DFT results

The (100) surface of Sr2FeO3Cl (P4/nmm) (9.7 Å film) was studied in PBEsol (remark: not the ground state), where its net moment equals 0.6 μB/atom.

Within PBE, the hexagonal GdH$_{3}$O$_{3}$(0001) surface (film 3.6 angstroms in thickness) is found to have a net moment of 1.0 μB/atom.

Within optB88-vdW, monoclinic VMoW$_{2}$O$_{10}$ (#8) is found to have a net moment of 0.1 μB/atom.

Within LDA, L10 NiPt (P4/mmm) is found to have a net moment of 0.5 μB/atom. When Ni0.5Pt0.5 (alloy, Fm-3m) is measured, the saturation moment per atom is 0.22 μB (average moment per atom).

Within HSE06@PBE, orthorhombic Rb$_{4}$MoSe$_{2}$S$_{2}$ (#35) is found to have a net moment of 0.2 μB/atom.

Within PBEsol, the orthorhombic Fe$_{2}$CoNi(110) surface (#47) (film 8.2 angstroms in thickness) is found to have a net moment of 1.9 μB/atom.

Within vdW-DF2, the hexagonal manganese antimonide(10$\bar{1}$0) surface (#194) (film 3.4 angstroms in thickness) is found to have a net moment of 1.7 μB/atom.

the cubic VPtSi(110) surface (#216) (film 4.1 angstroms in thickness) was studied in PBEsol, where its net moment equals 0.3 μB/atom.

A film, in (100) orientation, of lithium vanadium oxyfluoride (film thickness ~9 Å, plane indexed on the ordered lattice, Mn replacing the outermost V atoms) was studied in LDA, where its net moment equals 0.3 μB/atom.

orthorhombic Fe$_{2}$Co (#69) was studied in PBE, where its net moment equals 2.3 μB/atom.

Within LDA, a two-dimensional crystal of monoclinic NdLaBr$_{4}$ (#12) (number of layers: 1) is found to have a net moment of 0.7 μB/atom.

Within LDA, the orthorhombic MnFeCoNi(110) surface (#25) (film 4.0 angstroms in thickness) is found to have a net moment of 2.2 μB/atom.

Within r2SCAN, a film, in (111) orientation, of chromium metal (≈11 Å thick, Cr → Co substitution at the outermost Cr sites) (remark: doubtful) is found to have a net moment of 0.4 μB/atom.

the cubic europium(II) telluride(001) surface (#225) (film 6.4 angstroms in thickness) was studied in LDA, where its net moment equals 3.5 μB/atom.

Within r2SCAN, PdNi3 (Pmmm) is found to have a net moment of 0.7 μB/atom. As measured, Ni0.75Pd0.25 (alloy, Fm-3m) has a saturation moment per atom of 0.59 μB.

hexagonal BaCuO$_{3}$ (#194) was studied in PBEsol, where its net moment equals 0.2 μB/atom.

A film, in (110) orientation, of scandium mononitride (≈10 Å thick, Sc → Ti substitution at the outermost Sc sites) was studied in revPBE, where its net moment equals 0.1 μB/atom.

Within PBEsol, a (10-10) film of Ta2C (about 8 Å thick, with V for the outermost Ta) is found to have a net moment of 0.3 μB/atom.

A two-dimensional crystal of ordered CrBr$_{1.5}$Cl$_{1.5}$ was studied in PBEsol, where its net moment equals 0.8 μB/atom.

Within PBEsol, the (010) surface of Fe3CoPdNi (Cm) (3.6 Å film) is found to have a net moment of 2.0 μB/atom.

The (100) surface of ErRuNiSi2 (I-4m2) (4.0 Å film) was studied in PBE, where its net moment equals 0.5 μB/atom.

the L10 CoNi(110) surface (film 3.4 angstroms in thickness) was studied in PBEsol, where its net moment equals 1.3 μB/atom.

the trigonal CrMnTe$_{2}$(10$\bar{1}$0) surface (#164) (film 10.6 angstroms in thickness) was studied in PBE, where its net moment equals 1.9 μB/atom.

Within WC, L12 Ni3Fe (Pm-3m) is found to have a net moment of 1.2 μB/atom. As measured, it has a saturation moment per atom of 1.22 μB (single crystal, 300 K, atomically ordered, volume magnetization).

the orthorhombic Cu$_{2}$MnSn(100) surface (#40) (film 6.4 angstroms in thickness) was studied in PBEsol (remark: not the ground state), where its net moment equals 0.9 μB/atom.

The (110) surface of Fe2CoNiB2 (Fmm2) (3.6 Å film) was studied in r2SCAN, where its net moment equals 1.1 μB/atom.

orthorhombic CoFe (#65) was studied in optB86b-vdW, where its net moment equals 2.1 μB/atom. Experimentally, CoFe (CsCl type (B2), Pm-3m) has a saturation moment per atom of 2.35 μB (atomically ordered).

Within WC, the orthorhombic iron diantimonide(010) surface (#58) (film 6.5 angstroms in thickness) is found to have a net moment of 0.5 μB/atom.

Within PBEsol, rhombohedral CoAg (#166) is found to have a net moment of 0.8 μB/atom.

A film, in (110) orientation, of triiron aluminide (approximately 8 Å thick) was studied in PBE, where its net moment equals 1.7 μB/atom.

Within PBE, the Bh CoPt(11$\bar{2}$0) surface (#187) (film 8.0 angstroms in thickness) is found to have a net moment of 1.2 μB/atom.

A (101) film of CaCo2As2 (about 7 Å thick (on the ordered crystal's own axes)) was studied in PBEsol, where its net moment equals 0.0 μB/atom.